DFT results

compound, symmetry, system, observed, method, remark, average volume per atom [A^3/atom]
rhombohedral ordered Sn0.5Ge0.25Si0.25, R3m, -3% biaxial strain in the (0001) plane, -, DFT-LDA, -, 26.2
hexagonal IrYP, P-62m, -, -, r²SCAN, -, 17.0
montroydite (HgO), -, -, volume 16.07 Å³/atom (diffraction), r2SCAN+D3(BJ), -, 16.3
tetragonal RuW2Ta2, I4/mmm, -, -, HSE, -, 16.1
MnAl, Pm-3m, +1% biaxial strain in the (111) plane, -, HSE, -, 15.2
monoclinic Ca2BaI2Br4, C2, -, -, GGA-PBEsol, -, 38.0
monoclinic ZnCdCa2Se2S2, C2, -, -, r2SCAN-L, -, 28.1
trigonal Ga2In2Sb3As, P3m1, -1.5% biaxial strain in the (0001) plane, -, PET-MAD-S 1.6 (machine-learned potential), -, 29.7
rhombohedral Rh3Ti, R-3m, -, Rh3Ti (Pm-3m): volume 13.96 Å³/atom (diffraction), GGA-PBEsol, -, 13.7
cubic CuPt6Mg, Fm-3m, -, -, PET-OMAD-S (machine-learned potential), -, 14.5
orthorhombic Na2RbH3, Immm, +1.5% uniaxial strain along [001], -, r2SCAN0, -, 18.3
tetragonal PdSr2, I4/mmm, -, -, r2SCAN+SOC, -, 34.7
tetragonal ZnPt5Se, P4/mmm, -, -, HSE, -, 15.8
tetragonal PtSr2H4, I4/mmm, +2% biaxial strain in the (001) plane, -, GGA-PBEsol, -, 14.5
tetragonal AlHg3La, I4mm, -, -, WC, -, 23.7
tetragonal In2AsN, P4/mmm, at 6 GPa, -, GGA-PBEsol, -, 17.0
Cu3Al, Pmm2, -, -, MACE-MPA-0 (machine-learned potential), -, 12.6
InScCu2O2Te2, P4mm, at 15 GPa, -, MS0, -, 15.1
spinel CdAl2O4, Fd-3m, -, -, r2SCAN+D3(BJ), -, 10.4
tetragonal Au5Cr, P4/mmm, -, -, MACE-MPA-0 (machine-learned potential), not the ground state, 17.8
orthorhombic Ga3NP2, Imm2, -, -, r²SCAN, -, 16.9
tetragonal NiTeO, P4/nmm, -, -, HSE12s, doubtful: it relaxed to a cell whose proportions differ from the given one's by over 8%, 21.5
GaMoO4F, P4/nmm, -, -, SOGGA, -, 13.1
CaHfN2, R-3m, -, -, r²SCAN, -, 13.0